Simulation summary

- Cs2TlMnCl6 [R-3m]: r2SCAN+U average volume per atom 30 Å^3/atom
- CuHgPS<sub>4</sub> [No. 82]: r²SCAN average volume per atom 22 Å^3/atom
- URhC<sub>2</sub> [No. 59]: r²SCAN average volume per atom 13 Å^3/atom
- rhombohedral Li3MnH6 [R3, No. 146]: r²SCAN average volume per atom 8 Å^3/atom
- K<sub>2</sub>PtO<sub>2</sub> [No. 71]: PBE average volume per atom 17 Å^3/atom
- Sr<sub>2</sub>FeSbO<sub>6</sub> [No. 12]: HSE06 average volume per atom 12 Å^3/atom
- LiCoTiBr<sub>6</sub> [No. 5]: r2SCAN+U average volume per atom 27 Å^3/atom
- Cs<sub>2</sub>MnBr<sub>6</sub> [No. 225]: r2SCAN+U average volume per atom 35 Å^3/atom
- LiAsTeS [No. 5]: r2SCAN+D4 average volume per atom 24 Å^3/atom
- MnFe<sub>2</sub>O<sub>4</sub> (manganese ferrite) [No. 12]: r2SCAN+U average volume per atom 11 Å^3/atom; vs lab value: MnFe2O4 (Fd-3m): volume = 10.96 Å³/atom (diffraction)
- CrUO<sub>6</sub> [No. 15]: r2SCAN+U average volume per atom 18 Å^3/atom
- RbTlCl<sub>3</sub> [No. 225]: r2SCAN+rVV10 average volume per atom 33 Å^3/atom
- YO(OH) (yttrium oxyhydroxide) [No. 31]: r²SCAN average volume per atom 11 Å^3/atom
- Sr2NiTeO6 [Fm-3m]: r²SCAN average volume per atom 12 Å^3/atom; vs lab value: Sr2NiTeO6 (C2/m): volume = 12.34 Å³/atom (diffraction)
- MnRuF<sub>6</sub> [No. 148]: r2SCAN+U average volume per atom 13 Å^3/atom
- Li<sub>3</sub>AuO [No. 221]: r²SCAN average volume per atom 12 Å^3/atom
- Sr<sub>2</sub>ZrTiO<sub>6</sub> [No. 87]: PBE average volume per atom 13 Å^3/atom
- Si2I5 [P-1]: r2SCAN+D4 average volume per atom 41 Å^3/atom
- HgBO2 [Cmce]: r2SCAN+rVV10 average volume per atom 13 Å^3/atom
- RbCu<sub>2</sub>Br<sub>3</sub> [No. 63]: r²SCAN average volume per atom 28 Å^3/atom
- Cs<sub>2</sub>PtH<sub>4</sub> [No. 136]: r²SCAN average volume per atom 24 Å^3/atom
- Zr<sub>5</sub>Sb<sub>3</sub> [No. 193], no spin: r2SCAN+rVV10 average volume per atom 22 Å^3/atom
- ilmenite cadmium titanate [No. 148]: r2SCANh average volume per atom 12 Å^3/atom; vs lab value: volume = 11.85 Å³/atom (diffraction)
- KAg<sub>2</sub>BS<sub>3</sub> [No. 2]: r2SCAN+rVV10 average volume per atom 22 Å^3/atom